{"compound": "4H-SnS2", "system": "freestanding sheet, 2 monolayers", "method": "PBE0@PBE", "calculated electronic band gap [eV]": 2.9, "measured": "bulk SnS2 (4-layer polytype, P63mc): band gap 2.22 eV (optical absorption)"}
{"compound": "In2GaP3 (100) surface", "space_group": "No. 119", "system": "4.0 Å slab", "method": "DFT (LDA)", "calculated electronic band gap [eV]": 1.4}